Simulation summary

Within GGA-PBEsol, LiAg2H6 (lithium silver hydride) (P321) ((10-10) in-plane biaxial strain of -3%) is found to have a volume of 8.5 Å³ per atom.
An isolated sheet of ZrSnS4 (zirconium tin sulfide) was studied in MACE-MPA-0 (machine-learned potential), where its formation energy equals -0.90 eV per atom.
Within vdW-DF-cx, SnZnTe2 (tin zinc telluride) (P4mm) (remark: without LO-TO splitting) is found to have a highest zone-center phonon frequency of 178 cm⁻¹.
M'-YTaO4 (P2/c) was studied in rev-vdW-DF2 (remark: doubtful: it includes the strain energy of another functional's geometry), where its energy relative to the P-4m2 structure equals -210.6 meV/atom.
ordered Sn0.25Si0.25Ge0.5 (P-4m2) was studied in GFN1-xTB (tight binding), where its volume equals 25.2 Å³ per atom.
Sr3MgPtO6 (R-3c) (-1.6% uniaxial strain along [1-100]) was studied in DFT-LDA (remark: doubtful: the differences between the cells may be largely numerical noise or rounding), where its hole mass (harmonic mean over directions) equals 1.675 m_e.
Within GGA-PBEsol, TiSi2O6 (C222) (-2.25% equibiaxial strain in (100), other strain components zero) is found to have a calculated band gap of 4.44 eV.
PbCdSe2 (lead cadmium selenide) (P3m1) was studied in GGA-PBEsol, where its volume equals 32.8 Å³ per atom.
Within r2SCAN meta-GGA, Fe2Si (iron silicide) (P-3m1) (remark: doubtful: it includes the strain energy of another functional's geometry) is found to have a formation energy of -0.18 eV per atom. Experiment gives Fe2Si (phase not stated) a formation enthalpy of -77.9 kJ/mol, or -0.269 eV/atom.
Within HSE06@PBE, ordered Ge0.5Si0.5O2 (P-421m) (uniaxial strain ε = +1% along [001]) is found to have a calculated smallest direct gap of 4.838 eV.
SnS2 (tin sulfide) (Fd-3m) was studied in PBE+D3(BJ), where its energy relative to the P63mc structure equals 4.56 meV/atom.
Within r2SCAN meta-GGA, Na4FeO3 (Cc) is found to have a lattice constant a of 10.84 Å, a lattice constant b of 5.757 Å, a lattice constant c of 8.189 Å, a density of 2.785 g/cm³, a mean distance to the nearest neighbour of 2.073 Å and a β of the conventional cell of 114.0 °. Measurements on it find a = 10.967, b = 5.82, c = 8.224 Å (diffraction, on the paper's own axes) and a density of 2.75 g/cm³ (single crystal).